## Ag₂MgGeS₄ [No. 121]
hybrid DFT (HSE06) results
theoretical band gap: 2.0 eV

## Cu₃Au₃Nb₂Se₈ [No. 160]
r2SCANh results
enthalpy of formation: -0.5 eV per atom

## Ti₂TaC₃ [No. 164]
DFT (r2SCAN) results
net spin moment: 0.0 μB/atom

## Ag2Cu4Ta2TeSe7 [Cm]
Meep, on r2SCAN+rVV10 with the gap of HSE06 results
WGP ER (λ = 193 nm): 40.2 dB

## CuCrO₄ [No. 63]
r2SCAN+U results
cell volume per atom: 12 Å³/atom

## Hg₃Zn₄Se₇ [No. 173], temperature: 900, bands: hse06, carriers: electrons, doping: 19
AMSET without the carriers' screening of phonons (r2SCAN's bands fitted to HSE06's, with spin-orbit coupling) results
n-type carrier mobility at 900 K computed with AMSET: 117 cm²/Vs
second-best-axis μn at 900 K computed with AMSET: 112 cm²/Vs
fraction of electron scattering due to polar phonons in the pure crystal at 900 K: 97 %
1/τ_POP (electrons, pure crystal, 900 K): 122.1 per ps
AMSET carrier mobility at an n-type doping level of 10¹⁹ cm⁻³ and T = 900 K: 97 cm²/Vs
AMSET n-type conductivity at 900 K for n = 10¹⁹ cm⁻³: 156 S/cm

## Ti₃N [No. 182], (20-21) surface plane
DFT (r2SCAN) results
E_vac − EF: 3.1 eV

## Ca₅Al₂P₆ [No. 55]
DFT (r2SCAN) results
G-modulus: 44 GPa
tensile modulus: 108 GPa

## CaAs₂O₆ [No. 162]
DFT (r2SCAN) results
clamped-ion permittivity ε∞ computed with the r2SCAN functional: 3.36

## InGaS₂ [No. 160]
hybrid DFT (HSE06) results
theoretical band gap: 2.4 eV

## Bi₂O₂(TeO₃) [No. 8]
hybrid DFT (HSE06) results
theoretical band gap: 3.0 eV
lab value: Bi2O2(TeO3) (Aem2): band gap 3.21 eV

## ScZr₃Ru₄ [No. 229], wavelength: 1550, thickness: 10
DFT (r2SCAN) results
smallest principal value of ħω_p: 5.26 eV
middle principal plasma frequency normalised by the highest: 1
R at 1550 nm: 74 %
localized surface plasmon resonance quality factor −ε1/ε2 at 1550 nm: 0.95
L* value: 76
CIELAB a*: 2

## B2 MgTl
DFT (r2SCAN) results
volumetric mass density: 7.93 g/cm3
formation energy ΔEcp relative to the most competing phases: 12 meV/atom
cohesive energy: 1.93 eV per atom
DOS at the Fermi level: 0.34 per eV per atom

## Al₂CO [No. 122], (111) surface plane
r2SCAN+rVV10 results
remark: may be polar
surface energy σ: 2.5 J/m2

## MgMo₂O₇ [No. 14]
DFT (r2SCAN) results
electron effective mass m*: 3.56 m_e

## HgZn₃Te₄ [No. 31]
r2SCAN+rVV10 results
volumetric mass density: 6.36 g/cm3
formation energy ΔEcp relative to the most competing phases: 9 meV/atom
cohesive energy: 2.39 eV per atom

## CoS [No. 216], temperature: 300
DFT (r2SCAN) results
remark: without scattering by spins
maximum directional lattice thermal conductivity at 300 K from the Boltzmann transport equation with r2SCAN: 67.49 W/m·K
isotropic average of the lattice thermal conductivity tensor at 300 K without isotopic disorder (phonon Boltzmann equation, r2SCAN meta-GGA): 68.04 W/m·K
a-axis lattice thermal conductivity at 300 K (r2SCAN, phonon BTE): 67.49 W/m·K
lattice contribution to the thermal conductivity along b at 300 K (Boltzmann transport, r2SCAN meta-GGA): 67.49 W/m·K
κph ∥ c (300 K, BTE, r2SCAN): 67.49 W/m·K

## Tl₂Nb₂O₇ [No. 24]
SCAN results
net spin moment: 0.0 μB/atom

## Na₄Pd₂O [No. 139], (105) surface plane
DFT (r2SCAN) results
surface energy σ: 0.5 J/m2

## BaLaMoTcO₆ [No. 7]
r2SCAN+U results
enthalpy of formation: -2.7 eV per atom

## LuHf₃Pt₄Sn₄ [No. 215], (221) surface plane
DFT (r2SCAN) results
surface energy σ: 1.8 J/m2

## Li₂Ti₂NiPdIn₂ [No. 115], temperature: 600, bands: hse06, carriers: holes, doping: 19
r2SCAN's bands fitted to HSE06's (with spin-orbit coupling) results
energy gap Eg of the band structure used, at the HSE06+SOC level: 0.60 eV

## SrGe₃Si₄ [No. 166]
DFT-PBEsol results
G-modulus: 50 GPa
tensile modulus: 121 GPa

## Hg₂Cd [No. 58], (001) surface plane
DFT (r2SCAN) results
surface energy σ: 0.4 J/m2